Computed values

Pt2Hf2S7Se (space group No. 8)
functional: PBEsol
calculated smallest direct gap: 0.814 eV

MgSn3Cd2O6 (space group P4mm), at 3 GPa
functional: rev-vdW-DF2
mean electron mass: 1.27 electron masses

SnCuAg2 (space group No. 31)
functional: r²SCAN
volume: 17.3 Å³ per atom

Ga4P2SbAs (space group No. 8), -1.2% (001) biaxial strain
functional: PBEsol
energy relative to the unstrained cell: 2.969 meV/atom
mean in-plane stress, positive in tension: -1.660 GPa

ZrHfO4 (space group No. 88), +1% (001) biaxial strain
functional: PBE
remark: doubtful
hole mass (harmonic mean over directions): 1.529 m_e

GaInAs2 (space group No. 156)
functional: RPBE
volume: 27.5 Å³ per atom

cubic VSrO3, in the ferromagnetic phase
functional: LDA
density of states within about 0.4 eV of the Fermi level: 0.310 states/eV per atom

hexagonal GaN
functional: PET-OMAD-S+D3(BJ) (machine-learned potential)
lowest optical phonon at the zone centre (negative if imaginary): 131.4 cm⁻¹

Sn2NiPtHf2 (space group No. 160), +0.75% (0001) biaxial strain
functional: PBEsol
strain normal to the (0001) plane: -0.543 %

2H-PbI2 (space group No. 164), -2.4% (0001) biaxial strain
functional: PBE+D3(BJ)
strain normal to the (0001) plane: 2.343 %

AlGaIn2O6 (space group No. 8)
functional: PBEsol
volume: 12.1 Å³ per atom

AlGa2In3N6 (space group No. 8), at a pressure of 4 GPa
functional: PBE
longest distance from Al to its first shell of neighbours: 1.989 Å
change in volume: -2.584 %

stishovite (SiO2) (space group No. 136)
functional: HSE06@PBE
calculated smallest direct gap: 7.310 eV
experiment: optical gap 8.75 eV (single crystal, 290 K, optical absorption threshold)

GaAl6P7 (space group Cm), -3% biaxial strain in the (010) plane, other dimensions held
functional: r²SCAN
hole mass (harmonic mean over directions): 0.379 m_e
energy relative to the unstrained cell: 26.94 meV/atom
mean in-plane stress, positive in tension: -7.405 GPa

Ti2CaBaO6 (space group No. 225), -1.5% (111) biaxial strain
functional: r²SCAN
volume: 11.9 Å³ per atom

ReVS3Se (space group No. 156), at the lattice parameters of SnReS3Se
functional: r²SCAN+rVV10
net moment: 0.24 μB per atom